DFT results

C<sub>7</sub>H<sub>4</sub>Br<sub>2</sub>Se in P2<sub>1</sub>/m, #11 was studied in DFT-LDA (remark: doubtful), where its mean electron effective mass equals 1.33 electron masses.
alpha-MoO<sub>3</sub> in Pnma, #62 (biaxial ε<sub>∥</sub> = +1.6%, (010) plane) was studied in r2SCAN+rVV10, where its lattice constant a equals 13.90 Å, its lattice constant b equals 3.669 Å, its lattice constant c equals 3.965 Å, its density equals 4.728 g/cm³, its mean distance to the nearest neighbour equals 1.758 Å and its shortest distance from O to its first shell of neighbours equals 1.675 Å. Experimentally, MoO3 (alpha, orthorhombic layered, Pnma) has a = 3.962, b = 13.86, c = 3.697 Å (powder, Pbnm setting, diffraction, on the paper's own axes). Experimentally, unstrained MoO3 (orthorhombic, Pnma) has a density of 4.69 g/cm³.
Ag2HgGeSeTe3 in Aem2 (Cm order with 42% unlike pairs) was studied in PET-OMat-S (machine-learned potential), where its formation energy equals -0.14 eV per atom.
CsCl-type RhFe was studied in DFT (PBEsol), where its net magnetic moment equals 2.10 μB per atom. When it is measured, the saturation moment per atom is 1.85 μB (CsCl-type, polycrystal, 52.0 at.% Rh; high-temperature ferromagnetic phase, extrapolated to 0 K, magnetization).
CdLiPS<sub>4</sub> in I-4, #82 was studied in TPSS, where its calculated smallest direct gap equals 3.475 eV.
Within MS0, CsCl-type InYb is found to have a volume of 26.5 Å³ per atom. Experimentally, InYb (Pm-3m) has a volume of 28.05 Å³/atom (diffraction).
SnInAg<sub>6</sub> in P-6m2, #187 was studied in r2SCAN meta-GGA, where its lattice constant a equals 5.973 Å, its lattice constant c equals 4.818 Å, its density equals 9.825 g/cm³ and its mean distance to the nearest neighbour equals 2.945 Å.
Within revTPSS, Mo<sub>2</sub>WTaC<sub>4</sub> in P3m1, #156 (biaxial ε<sub>∥</sub> = +1%, (0001) plane) is found to have a density of states within about 0.2 eV of the Fermi level of 0.348 states/eV per atom.
PbSi<sub>3</sub> in P3m1, #156 was studied in r2SCAN meta-GGA, where its volume equals 24.4 Å³ per atom.
Within HSE06 hybrid DFT, HfCo<sub>2</sub>NiO<sub>6</sub> in R3, #146 (biaxial ε<sub>∥</sub> = +1.6%, (0001) plane) is found to have a calculated band gap of 2.80 eV.
Within r2SCAN meta-GGA, Rh3Au in Cmmm (on the lattice of Pt3Au) is found to have a mean distance to the nearest neighbour of 2.807 Å and a mean distance from the Rh site to its 12 nearest neighbours of 2.818 Å.
Co<sub>2</sub>Lu<sub>2</sub>Y<sub>2</sub>Mg<sub>3</sub> in C2/m, #12 (C2/m-ordered, unlike-pair fraction 42%) was studied in HSE06 hybrid DFT (remark: doubtful: it includes the strain energy of another functional's geometry), where its formation energy equals -0.03 eV per atom.
PtPd2Au in P4/mmm was studied in EAM (force field) (remark: without LO-TO splitting), where its highest zone-center phonon frequency equals 179 cm⁻¹.
MoSrBa<sub>2</sub>O<sub>6</sub> in Fm-3m, #225 was studied in HSE06 hybrid DFT, where its calculated band gap equals 3.47 eV.
Within DFT (PBEsol), rock-salt InAs in Fm-3m (remark: without LO-TO splitting) is found to have a highest zone-center phonon frequency of 125 cm⁻¹. Measurements on InAs (F-43m) find a highest zone-centre phonon of 214.8 cm⁻¹.
Co<sub>7</sub>Mn in Fm-3m, #225 (biaxial ε<sub>∥</sub> = -1%, (001) plane) was studied in DFT (PBEsol), where its density of states within about 0.2 eV of the Fermi level equals 1.456 states/eV per atom, its spin polarisation near the Fermi level equals -17.09 %, its largest spin moment on one atom equals 1.814 μB, its magnetocrystalline anisotropy (positive for an easy axis) equals 0.005 meV/atom, its magnetocrystalline anisotropy per volume (positive for an easy axis) equals 0.073 MJ/m³ and its orbital moment of the most magnetic element equals 0.016 μB.
AuGe4 in Ccce was studied in r2SCAN meta-GGA, where its longest distance from Ge to its first shell of neighbours equals 2.716 Å.
AlBAs2 in R3m was studied in PET-MAD-S 1.6 (machine-learned potential), where its elastic constant C44 equals 54.41 GPa, its Poisson's ratio (Hill average) equals 0.228, its Vickers hardness (empirical estimate) equals 9.209 GPa, its longitudinal speed of sound in a polycrystal equals 6.360 km/s, its transverse speed of sound in a polycrystal equals 3.773 km/s and its elastic Debye temperature equals 473.1 K.
AlCo<sub>2</sub>Ti in P4/mmm, #123 (using the MnCo<sub>2</sub>Al cell parameters) was studied in OFR2, where its density of states within about 0.4 eV of the Fermi level equals 0.769 states/eV per atom.
Within DFT-LDA, Sn<sub>2</sub>WS<sub>4</sub>Se<sub>2</sub> in C2/m, #12 is found to have a density of states within about 0.2 eV of the Fermi level of 0.547 states/eV per atom.
TiZrO<sub>4</sub> in P-42<sub>1</sub>m, #113 was studied in rigid-ion Morse (force field), where its volume equals 11.6 Å³ per atom.
Within r2SCAN meta-GGA, ZrNb<sub>4</sub>B<sub>6</sub> in Cmmm, #65 (using the Nb<sub>4</sub>VB<sub>6</sub> cell parameters) is found to have a density of states within about 0.4 eV of the Fermi level of 0.184 states/eV per atom.
Hg<sub>2</sub>SeTe in I2<sub>1</sub>2<sub>1</sub>2<sub>1</sub>, #24 was studied in Stillinger-Weber (force field), where its volume equals 30.8 Å³ per atom.
MoSr<sub>2</sub>CdO<sub>5</sub> in Immm, #71 was studied in DFT (PBEsol), where its calculated smallest direct gap equals 0.697 eV.